First-principles data

At the r2SCAN+U level, zinc metavanadate (space group P-3, trigonal) shows a net magnetic moment of 0.00 μB per atom.

According to r²SCAN, Mn4MgGe3 (space group P4/nmm, tetragonal) has a net magnetic moment of 0.00 μB per atom.

At the r²SCAN level, TiRu3B2 (space group Cm) shows a net magnetic moment of 0.06 μB per atom.

At the r²SCAN level, Fe2TmTe4 (space group P-3m1, trigonal) (remark: 4f moments left out) shows a net magnetic moment of 0.00 μB per atom.

At the HSE06 level, Ba2V3PF24 (space group P1, triclinic) shows a net magnetic moment of 0.00 μB per atom.

At the r2SCAN+rVV10 level, SnMn4Te2 (space group I4/mmm, tetragonal) shows a net magnetic moment of 0.00 μB per atom.

At the r2SCAN+rVV10 level, ZrThSe2S2 (space group P2/m, monoclinic) shows a net magnetic moment of 0.00 μB per atom.

According to r2SCAN+U, LiWO2 (space group C2/c) has a net magnetic moment of 0.00 μB per atom.

At the r²SCAN level, Au2Ta2Ge (space group Cmcm, orthorhombic) shows a net magnetic moment of 0.00 μB per atom.

In experiments on Pt3V (Pm-3m), the saturation moment per atom is 0.025 μB (4.2 K, high-field magnetization to 150 kOe). According to LDA, Pt3V (space group Pm-3m, cubic) has a net magnetic moment of 0.32 μB per atom.

At the r2SCAN+U level, RbTlFeCrVO5(PO4) (space group C2/m) (remark: the magnetic order is undecided) shows a net magnetic moment of 0.00 μB per atom.

According to r2SCAN+rVV10, Sc2SiTe5 (space group P1, triclinic) has a net magnetic moment of 0.00 μB per atom.

At the r2SCAN+U level, VSi2B2O8 (space group P-3, trigonal) shows a net magnetic moment of 0.00 μB per atom.

At the r2SCAN+rVV10 level, BiGa2SrAs (space group Pm, monoclinic) shows a net magnetic moment of 0.00 μB per atom.

At the r²SCAN level, PtSrAs2O5 (space group P21/c, monoclinic) shows a net magnetic moment of 0.00 μB per atom.

At the r2SCAN+U level, Ru2FeCuO6 (space group C2/m, monoclinic) (remark: the magnetic order is undecided) shows a net magnetic moment of 0.01 μB per atom.

According to r²SCAN, IrAl2O6 (space group P-31c, trigonal) (remark: the magnetic order is undecided) has a net magnetic moment of 0.00 μB per atom.

At the HSE06+D3 level, CuFeInO4 (space group P2/m) shows a net magnetic moment of 0.00 μB per atom.

According to r²SCAN, Fe3MnSiB4 (space group P42mc, tetragonal) has a net magnetic moment of 0.80 μB per atom.

According to HSE06, monoclinic chromous sulfide has a net magnetic moment of 0.00 μB per atom.

At the r²SCAN level, NbZrO4 (space group P-421m, tetragonal) shows a net magnetic moment of 0.00 μB per atom.

At the HSE06 level, tetragonal praseodymium vanadate (space group I41/amd, tetragonal) (remark: 4f moments left out) shows a net magnetic moment of 0.00 μB per atom.

At the r2SCAN+U level, holmium chromate(V) (space group I41/a, tetragonal) (remark: 4f moments left out; the magnetic order is undecided) shows a net magnetic moment of 0.00 μB per atom.

According to r2SCAN+rVV10, ZrRhCoTe6 (space group P-31c, trigonal) has a net magnetic moment of 0.00 μB per atom.